Q: What does N12 give for Na2BaSrBi2 (No. 115) (remark: doubtful)?
A: The static k value is 12.9.

Task: estimate the PBEsol result for CsK2AsO4 (No. 121).
Answer: computed direct gap E_g,dir 3.595 eV

Q: What does AM05 give for Mg2Cd3S5 (R3m) (+1.5% biaxial strain in the (0001) plane, other dimensions held)?
A: The computed energy gap is 1.72 eV.

Task: estimate the HISS result for BaRh2Sb2 (No. 139).
Answer: electronic density of states near the Fermi level (within about 0.2 eV) 0.384 states/eV per atom

Q: What does WC give for NaZnSb (F-43m)?
A: The cell volume per atom is 24.6 Å^3/atom.
Experiment gives NaZnSb (P4/nmm) a volume of 24.61 Å³/atom (diffraction).

Q: What does optPBE-vdW give for half-Heusler ZrRhSb (on the lattice of NbRhSb)?
A: The computed direct gap E_g,dir is 2.116 eV.

Task: estimate the HSE06+D3(BJ) result for HfTiSe3Te (No. 156).
Answer: ΔE_f -1.23 eV atom⁻¹

Q: What does rMS-RPBEl give for delafossite silver indium oxide (-1.2% uniaxial strain along [1-100])?
A: The cell volume per atom is 15.2 Å^3/atom.
Experimentally, unstrained AgInO2 (R-3m) has a volume of 14.63 Å³/atom (diffraction).

Task: estimate the vdW-DF2 result for Cs2RbInF4 (No. 10).
Answer: arithmetic mean of the Voigt and Reuss shear moduli 10.90 GPa, polycrystalline Young's modulus (Hill) 28.91 GPa, polycrystalline Poisson's ratio ν (Hill average) 0.326, longitudinal wave velocity of the polycrystalline aggregate 3.123 km s⁻¹ and polycrystalline transverse sound velocity 1.586 km s⁻¹

Task: estimate the SevenNet-l3i5 (machine-learned potential) result for MgLiCuSnS4 (No. 82).
Answer: cell volume per atom 21.8 Å^3/atom

Task: estimate the PET-OMat-S (machine-learned potential) result for CaNi4O8 (No. 166) (-1.5% uniaxial strain along [0001]) (remark: without LO-TO splitting).
Answer: highest phonon wavenumber at q = 0 (without LO–TO splitting) 621 1/cm

Task: estimate the GAM result for Cd2GeSiN4 (No. 82) (remark: without LO-TO splitting).
Answer: highest phonon wavenumber at q = 0 (without LO–TO splitting) 798 1/cm

Q: What does r2SCAN+rVV10 give for SnTe2 (I4/mmm)?
A: The electronic density of states near the Fermi level (within about 0.2 eV) is 0.468 states/eV per atom.

Task: estimate the MS0 result for Sc2AlHg (No. 225).
Answer: cell volume per atom 20.7 Å^3/atom

Task: estimate the HSE06 result for NiPtAl2 (No. 123) (-0.8% uniaxial strain along [001]) (remark: without LO-TO splitting).
Answer: highest phonon wavenumber at q = 0 (without LO–TO splitting) 339 1/cm

Task: estimate the r²SCAN result for CaPbHf2O6 (No. 44) (+3% biaxial strain in the (100) plane, other dimensions held).
Answer: frequency of the lowest Γ-point optical mode (negative values denote imaginary frequencies) -59.38 1/cm, orientationally averaged electronic relative permittivity ε_r,∞ 4.897 and mean long-wavelength refractive index 2.213

Q: What does PET-OMAD-S (machine-learned potential) give for CdHg3STe3 (Amm2)?
A: The cell volume per atom is 32.0 Å^3/atom.

Q: What does MACE-MPA-0 (machine-learned potential) give for TaNbMoMn (No. 44)?
A: The cell volume per atom is 15.7 Å^3/atom.

Task: estimate the HSE06 result for 3R-molybdenum ditelluride (No. 160) (+3% biaxial strain in the (0001) plane, other dimensions held).
Answer: computed energy gap 0.86 eV
When unstrained MoTe2 (2H, P63/mmc) is measured, the band gap is 1.0 eV.

Q: What does evGW0@r2SCAN give for Ga8NP7 (P-4m2) (on the lattice of Al8NP7)?
A: The computed energy gap is 1.38 eV.

Task: estimate the HSE06 result for AlSiP (No. 156) (-4.5% biaxial strain in the (0001) plane).
Answer: computed energy gap 1.04 eV

Task: estimate the PBEsol result for CaAl2Te4 (No. 125) (+0.5% biaxial strain in the (001) plane).
Answer: energy relative to the unstrained structure 0.280 meV per atom and mean in-plane normal stress in the tension-positive convention 0.294 GPa

Task: estimate the PET-OMat-S (machine-learned potential) result for BaAlIn2Ge (Imm2).
Answer: frequency of the lowest Γ-point optical mode (negative values denote imaginary frequencies) 36.84 1/cm

Task: estimate the MN15-L result for TaNbTiSnS8 (No. 2).
Answer: electronic density of states near the Fermi level (within about 0.4 eV) 0.415 states/eV per atom